Simulation summary

1. B2 ZrIr: r²SCAN+rVV10 average volume per atom 17.7 Å^3/atom; vs experimental value: volume = 18.26 Å³/atom (diffraction)
2. orthorhombic CrC6O6 (Pnma): BLYP (remark: it relaxed far from the starting structure) average volume per atom 52.5 Å^3/atom; vs experimental value: volume = 15.90 Å³/atom (diffraction)
3. rhombohedral Tl2S (R3), using the r2SCAN-rVV10 relaxed structure: G₀W₀@HSE06 theoretical min. direct gap 1.76 eV; vs experimental value: band gap = 1.12 eV (anti-CdI2-type superstructure, optical absorption)
4. perovskite EuMnO3: LDA theoretical band-gap energy 0.00 eV
5. orthorhombic MoPt (Pmma), at the r²SCAN equilibrium geometry: RPA cohesive energy (Ec) 6.35 eV per atom
6. corundum-type Mg4Ta2O9 (P-3c1): BEEF-vdW ΔHf -2.87 eV per atom
7. chalcopyrite CuInS2: r²SCAN+rVV10 ΔHf -0.63 eV per atom; vs experimental value: formation enthalpy = -221.7 kJ/mol
8. bunsenite (NiO): r2SCAN cell length a 4.163 Å; vs experimental value: a = 4.17 Å (rock salt)
9. B2 TiCo: r²SCAN+rVV10 m_spin(Ti) 0.26 μ_B, m_spin(Co) 1.39 μ_B
10. monoclinic MnPS3 (C2/m): MS2 ΔHf -0.55 eV per atom
11. B2 ScAu: r²SCAN, corrected for spin-orbit coupling ΔHf -0.89 eV per atom; vs experimental value: formation enthalpy = -152 kJ/mol
12. CsOH (Cmc21): PBE+D3 ΔHf -1.37 eV per atom; vs experimental value: CsOH (Cmcm): formation enthalpy = -100.2 kcal/mol (298 K)
13. CrSi (P213): optB88-vdW m_spin(Cr) 0.25 μ_B
14. triclinic Hg7InS6Cl5 (P-1): rVV10 cell length a 7.536 Å, unit-cell edge length b 10.485 Å, lattice parameter c 13.944 Å, unit-cell parameter α 108.75 degrees, lattice angle β 104.90 degrees, lattice angle γ 93.75 degrees
15. rock-salt GdAs: r²SCAN0 theoretical band-gap energy 0.24 eV
16. skutterudite IrSb3: r²SCAN+D3 ΔHf -0.40 eV per atom; vs experimental value: formation enthalpy = -182 kJ/mol (powder, high-temperature direct synthesis calorimetry)
17. tetragonal TeI4 (I4_1/amd): BLYP (remark: it relaxed far from the starting structure) average volume per atom 200.4 Å^3/atom
18. hexagonal Ce3Ga3Ge2O10S3 (P-62c): AM05 average volume per atom 15.4 Å^3/atom
19. paraelectric CsH2PO4: optB88-vdW, Reuss's bound, as under hydrostatic pressure incompressibility 24 GPa
20. orthorhombic LaAl (Cmcm): PBEsol average volume per atom 25.4 Å^3/atom
21. Ni3S2 (R32): RPBE longitudinal sound speed 5.62 km s⁻¹, vT 2.99 km s⁻¹, Debye temperature θD 413 K
22. scacchite (MnCl2): HSE06+D3 (remark: D3 may have made this false) m_spin(Mn) 4.48 μ_B
23. C-type Y2O3: SCAN theoretical band-gap energy 4.61 eV; vs experimental value: band gap = 5.6 eV (approximate value)
24. hexagonal YInO3 (P6_3cm): RPBE optical permittivity ε_opt 4.44